In₃Ga₂As₄P (Cm, no. 8) | HSEsol | volume per atom 24.9 Å³/atom
TaIr₂Cu intermetallic (I4/mmm, no. 139) | optB88-vdW | electronic density of states near the Fermi level (within about 0.2 eV) 0.513 states/eV per atom | average Fermi velocity 5.445 10⁵ m/s
lutetium yttrium aluminum oxide Lu₂YAlO₆ (R3̄, no. 148), on the lattice of La2YAlO6 | PBEsol | calculated energy band gap 3.65 eV
Ti10CdIn (C2/m), -1% uniaxial strain along [100] | HSE12 | electronic density of states near the Fermi level (within about 0.4 eV) 0.614 states/eV per atom
Ge₄AsP₃ (I4mm, no. 107), at 6 GPa | r2SCAN | lowest zone-center optical phonon frequency (negative if imaginary) 80.34 cm-1
thallium zinc fluoride Tl₂ZnF₄ (I4/mmm, no. 139) | PBEsol (remark: without LO-TO splitting) | highest optical phonon frequency at Γ 384 cm-1
Ge3Sn (R3m) | PBEsol | K0 58 GPa
potassium silver gold chloride K₃Ag₂AuCl₆ (C2/m, no. 12) | HSE06 | calculated energy band gap 4.81 eV
H₂HgF₄ (C2/m, no. 12) | GW (G0W0 from HSE06) | calculated energy band gap 6.58 eV
zinc cadmium tin oxide ZnCdSn₃O₈ (Cm, no. 8), +1.5% uniaxial strain along [010] | r²SCAN+D3(BJ)-ATM | calculated smallest valence-to-conduction band gap at the same k-point 1.890 eV
Sn2GeSi (Pmm2) | r2SCAN | longest Sn–X distance (X = first-shell neighbor) 2.774 Å
Ru3RhSn8 (P422), +2% biaxial strain in the (100) plane | MACE-MPA-0 (machine-learned potential) | volume per atom 20.4 Å³/atom
magnesium zinc selenide MgZn₂Se₃ (P3m1, no. 156) | PBEsol | calculated smallest valence-to-conduction band gap at the same k-point 1.452 eV
LaInO3 (P63/mmc), at 16 GPa | SevenNet-0 (machine-learned potential) | volume per atom 14.5 Å³/atom [lab value: LaInO3 (Pnma) at ambient pressure: volume 13.97 Å³/atom (295 K, diffraction)]
CaAg2In (Fm-3m), at 4.5 GPa | rSCAN | electronic density of states near the Fermi level (within about 0.2 eV) 0.406 states/eV per atom | average Fermi velocity 8.301 10⁵ m/s
lead tin titanium oxide Pb₃SnTi₂O₉ (P4mm, no. 99) | MACE-MPA-0 (machine-learned potential) | second-order elastic constant C44 24.03 GPa | Poisson's ratio (Voigt–Reuss–Hill average) 0.292 | longitudinal wave velocity of the polycrystalline aggregate 3.924 km/s | transverse acoustic velocity vT in polycrystalline form 2.128 km/s | θD^el 288.9 K
CdBe₃SeTe₃ (Amm2, no. 38) | r²SCAN+SOC | formation energy per atom -0.52 eV/atom
BiInSb2Se6 (R3m) | HSE06+D3(BJ) | calculated energy band gap 0.67 eV
YC₃O₆H₃ (R3m, no. 160) | DD-RSH-CAM | calculated smallest valence-to-conduction band gap at the same k-point 8.369 eV
Zr₃Au₆Fe₂Co intermetallic (C2/m, no. 12) | HSE06 | volume per atom 16.3 Å³/atom
MoMnFeAl (P4mm) | revTPSS | electronic density of states near the Fermi level (within about 0.2 eV) 0.436 states/eV per atom | average Fermi velocity 2.533 10⁵ m/s
SrFe2O6 (P-31m) | HSE06 (remark: not the ground state) | total magnetic moment per atom 0.67 μB/atom
Nb₃Ru intermetallic (Pm3̄n, no. 223) | WC | volume per atom 16.6 Å³/atom
Pb₄GeSn₃ (Cmm2, no. 35), +2.4% uniaxial strain along [001] | r2SCAN | volume per atom 37.1 Å³/atom